Simulation summary

zinc-blende boron phosphide(1 1 0) surface (#216), 6.4 Å thick by HSE06@PBE -> ionization energy 6.21 eV
CoVP2 (P63/mmc) by MACE-MPA-0 (machine-learned potential) -> shear modulus (Hill average) 94.50 GPa, Young's modulus (Hill average) 244.5 GPa, elastic constant C11 271.4 GPa, elastic constant C12 159.1 GPa, elastic constant C13 146.9 GPa, elastic constant C33 333.4 GPa
hexagonal La2O3 (P-3m1), (0001) surface, 18.6 Å film by revPBE -> ionization energy 5.39 eV
In2GaPAs2 (P3m1) by DFT (PBE) -> bulk modulus 55 GPa
Janus PtSSe (#156) by optB88-vdW (remark: doubtful: it relaxed to a cell whose proportions differ from the given one's by over 8%) -> volume 20.5 Å³/atom
rhombohedral CoNiSi4 (#166), neutral V(Ni), periodic cell with 24 atoms by DFT-LDA -> density of states within about 0.4 eV of the Fermi level 0.253 states/eV per atom
baddeleyite-type TiO2 (P21/c), (001) surface, 7.4 Å film by DFT (PBEsol) -> ionization energy 7.73 eV; vs measured: TiO2 (P42/mnm): ionisation energy = 7.36 eV (single crystal, (001) face, photoelectron spectroscopy)
VSnSe4, free-standing 2D crystal by DFT-LDA (remark: doubtful: the average over energy may be far from the value at the Fermi level itself, and can even change the other way) -> density of states within about 0.4 eV of the Fermi level 0.501 states/eV per atom
AgAuS (Cmcm) by HSE06@PBE -> calculated smallest direct gap 1.221 eV
monoclinic GeSiO4(0 0 1) surface (#14), 9.4 Å thick by r2SCAN meta-GGA -> electron affinity 3.93 eV
NiAl2 (Immm), (001) surface, 4.0 Å film by DFT (PBE) -> work function 4.14 eV
tetragonal Ag2InGaSe4(1 0 0) surface (#82), 9.0 Å thick by HSE06@PBE -> ionization energy 6.27 eV
monoclinic NbWTe4 (#8), free-standing 2D crystal, 1-layer-thick film by r2SCAN meta-GGA (remark: doubtful: it includes the strain energy of another functional's geometry) -> formation energy -0.26 eV/atom
cubic cadmium selenide(1 1 0) surface (#216), 17.2 Å thick by RPBE (remark: doubtful: it includes the strain energy of another functional's geometry) -> surface energy 0.17 J/m2
rhombohedral Al2O3 (alumina) (#148) by DFT (PBEsol) -> volume 9.0 Å³/atom; vs measured: Al2O3 (R-3c): volume = 8.47 Å³/atom (diffraction)
hexagonal NbWS2Se2 (#187) by PBE+D3(BJ) (remark: doubtful) -> density of states within about 0.4 eV of the Fermi level 0.392 states/eV per atom
trigonal WSSe (#164), free-standing 2D crystal, 3-layer stack by r²SCAN+D3(BJ) -> cleavage energy 0.48 J/m2
tetragonal Zr2As3Se (#99), Br(Se), 1-in-4 replacement by DFT (PBE) (remark: doubtful: it includes the strain energy of another functional's geometry) -> substitution energy 0.94 eV
Al2GaSe2S, sheet by DFT (PBE) -> electron affinity 3.81 eV
monoclinic HfPtSSe3 (#8) by PBE+D3(BJ) -> formation energy -0.86 eV/atom
monoclinic In2Al2PAs3(0 1 0) surface (#8), 8.2 Å thick by PBE0@PBE -> electron affinity 3.48 eV
monoclinic MoAs2 (molybdenum diarsenide) (#12) by PET-MAD-S 1.6 (machine-learned potential) -> volume 17.2 Å³/atom; vs measured: MoAs2 (C2): volume = 16.77 Å³/atom (diffraction)
rhombohedral TlGaSeTe (#160), free-standing 2D crystal, 2-layer stack by r²SCAN+D3(BJ) (remark: doubtful) -> electron affinity 3.77 eV
CuO (P63mc), (10-10) surface, 8.1 Å film by DFT-LDA -> surface energy 0.76 J/m2
cubic Cu2O (cuprous oxide) (#224), (1 1 1) surface plane, 4.8 Å thick by DFT (PBEsol) (remark: doubtful: it includes the strain energy of another functional's geometry) -> surface energy 1.10 J/m2
tetragonal Ti3CN2(0 0 1) surface (#139), 19.1 Å thick by DFT-LDA -> density of states within about 0.2 eV of the Fermi level 0.347 states/eV per atom
GeC, neutral C vacancy in a sheet, 32-atom cell, Ge-rich by RPBE+D3 (remark: doubtful) -> formation energy 3.45 eV
SnSeO4, free-standing 2D crystal by PBE0@PBE -> ionization energy 8.96 eV
PtTe (R-3m), (11-20) surface, 4.0 Å film by SevenNet-l3i5 (machine-learned potential) -> surface energy 0.78 J/m2
TiCrBr2Cl4, free-standing 2D crystal by PET-OMat-S (machine-learned potential) (remark: doubtful: the cell and its end members may not have kept one structure) -> energy of mixing from TiCrCl6 and TiCrBr6 as such sheets 0.822 meV/atom
monoclinic FeCo2Pd2(1 0 0) surface (#12), 10.9 Å thick by DFT-LDA -> density of states within about 0.2 eV of the Fermi level 1.087 states/eV per atom, spin polarisation near the Fermi level -71.26 %, largest spin moment on one atom 2.893 μB
tetragonal AlGaN2 (#115) by r2SCAN meta-GGA -> lattice constant a 3.138 Å, lattice constant c 8.851 Å